Calculated properties

HgGeTe₂, free-standing 2D crystal, +1.2% equibiaxial in-plane strain by HSE => calculated minimum direct band gap 0.563 eV
Ti₃SiGe₄ (space group P3m1) by MS2 (remark: doubtful: the gap is so narrow that the bands may be crossed or inverted) => calculated minimum direct band gap 0.222 eV
Al₂YLaO₆ (space group I4̄2m), at a pressure of 1.5 GPa by GGA-PBEsol => calculated minimum direct band gap 3.606 eV
ZnMgO₂ (space group P4̄m2), +2.4% biaxial strain in (100), no Poisson relaxation by HSE06@PBE => calculated minimum direct band gap 3.351 eV [experimental value: ZnMgO2 (alloy, P63mc): band gap 4.5 eV (film)]